Pt3Sc2Ca (space group P4/mmm)
functional: DFT-r2SCAN
volume per atom: 18.8 A^3/atom

perovskite RuYO3, +2.4% biaxial strain in the (010) plane
functional: MACE-MPA-0 (machine-learned potential)
volume per atom: 12.0 A^3/atom

ordered In0.5Ga0.5P (space group P3m1), at 1 GPa
functional: GFN1-xTB (tight binding)
volume per atom: 23.8 A^3/atom

NiRh2YB (space group P4/mmm), -1% uniaxial strain along [100]
functional: DFT-r2SCAN
volume per atom: 13.8 A^3/atom

MgPt2In (space group I4/mmm), +1.5% biaxial strain in the (001) plane
functional: DFT-HSE06
volume per atom: 16.7 A^3/atom

beta-PbO (space group Pbcm)
functional: r2SCAN+rVV10
volume per atom: 19.2 A^3/atom
experimental value: volume = 19.08 Å³/atom (diffraction)

Cd3BeSe2Te2 (space group Cmm2)
functional: PET-OMAD-S (machine-learned potential)
volume per atom: 27.7 A^3/atom

Cs2TiBr5I (space group I4mm), +1% biaxial strain in the (110) plane
functional: PET-MAD-S 1.6 (machine-learned potential)
volume per atom: 36.7 A^3/atom

Al5P2As2Sb (space group R3m), at 1.5 GPa
functional: r2SCAN+SOC
volume per atom: 22.7 A^3/atom

cinnabar (HgS) (space group P3_221)
functional: DFT-r2SCAN
volume per atom: 25.3 A^3/atom
experimental value: volume = 23.55 Å³/atom (diffraction)

ZnTe (space group R3m)
functional: DFT-r2SCAN
volume per atom: 28.6 A^3/atom
experimental value: ZnTe (F-43m): volume = 28.08 Å³/atom (diffraction)

GaIn6ScN8 (space group P3m1)
functional: PET-OMAD-S (machine-learned potential)
volume per atom: 14.8 A^3/atom

NbCuF6 (space group Fm-3m)
functional: DFT-PBEsol
volume per atom: 16.6 A^3/atom

CaGa2SiN4 (space group I-42m), at 6 GPa
functional: r2SCAN+D3(BJ)
volume per atom: 11.1 A^3/atom

AuZn2Y2Ca (space group I4mm)
functional: r2SCAN+D3(BJ)-ATM
volume per atom: 22.9 A^3/atom

PbGeO4 (space group I4_1md)
functional: DFT-r2SCAN
volume per atom: 11.7 A^3/atom

ordered In0.8Ga0.2Sb (space group Imm2), +1.2% biaxial strain in the (001) plane
functional: DFT-r2SCAN
volume per atom: 34.3 A^3/atom

ordered GeS0.5Se1.5 (space group P-1)
functional: rev-vdW-DF2
volume per atom: 23.0 A^3/atom

ZnCdMg2O4 (space group R3m)
functional: DFT-r2SCAN
volume per atom: 10.3 A^3/atom

Al3Ga2P4As (space group Imm2), -2.4% biaxial strain in the (010) plane
functional: DFT-PBEsol
volume per atom: 20.1 A^3/atom

B20 RuSi, -2% biaxial strain in the (111) plane
functional: DFT-PBEsol
volume per atom: 12.5 A^3/atom

BS (space group P-3m1)
functional: rVV10
volume per atom: 14.1 A^3/atom

γ-Mg2GeO4, -2% biaxial strain in the (001) plane
functional: PET-OMat-S (machine-learned potential)
volume per atom: 10.1 A^3/atom
experimental value: unstrained Mg2GeO4 (Fd-3m): volume = 10.01 Å³/atom (diffraction)

SnAlCuSe4 (space group I-4), -2% biaxial strain in the (001) plane
functional: PET-OMAD-S (machine-learned potential)
volume per atom: 23.7 A^3/atom